PBEsol predicts that Si: the Si(001) surface with 1 Al and 3 N added, structure 9f3c71 has an energy relative to the initial configuration of -4.65 eV.
a hybrid's calculation of manganese's light (HSE06 ΔSCF on r2SCAN+U's structure, scaled to measurement) predicts that Zn(BF4)F [C2/c] has a Mn²⁺ emission energy of 2.13 eV.